crystal	symmetry	theory	result	observed
BaMgGa2	I41/amd	r2SCAN+rVV10	elastic shear modulus 21 GPa; modulus of elasticity 51 GPa	-
neodymium(III) oxide	R-3	r²SCAN	mean atomic volume 17 Å3/atom	Nd2O3 (P321): volume 15.35 Å³/atom (diffraction)